{"compound": "orthorhombic Ge2Si3", "space_group": "Imm2", "method": "optB88-vdW", "average volume per atom [A^3/atom]": 21.8}
{"compound": "A15 AlMo3", "space_group": "Pm-3n", "method": "DFT (r2SCAN)", "average volume per atom [A^3/atom]": 15.2}
{"compound": "rhombohedral GaInNAs", "space_group": "R3m", "system": "uniaxial strain ε = +2% along [0001]", "method": "DFT (PBE)", "average volume per atom [A^3/atom]": 19.9}
{"compound": "ZnSnS2", "space_group": "P-6m2", "method": "rev-vdW-DF2", "average volume per atom [A^3/atom]": 27.6}
{"compound": "tetragonal Pd5CoFe2", "space_group": "P4/mmm", "system": "(100) in-plane biaxial strain of -0.75%", "method": "PET-OMat-S (machine-learned potential)", "average volume per atom [A^3/atom]": 14.0}
{"compound": "orthorhombic Zn2Mg3Se5", "space_group": "Immm", "method": "PBE+D3(BJ)", "average volume per atom [A^3/atom]": 19.5}
{"compound": "monoclinic SrSeO3 (strontium selenite)", "space_group": "P21/m", "method": "DFT (PBEsol)", "average volume per atom [A^3/atom]": 15.0, "measured": "volume = 15.29 Å³/atom (295 K, diffraction)"}
{"compound": "monoclinic ZnMnS2", "space_group": "Cm", "system": "(010) in-plane biaxial strain of -2%", "method": "PET-OMat-S (machine-learned potential)", "average volume per atom [A^3/atom]": 20.7}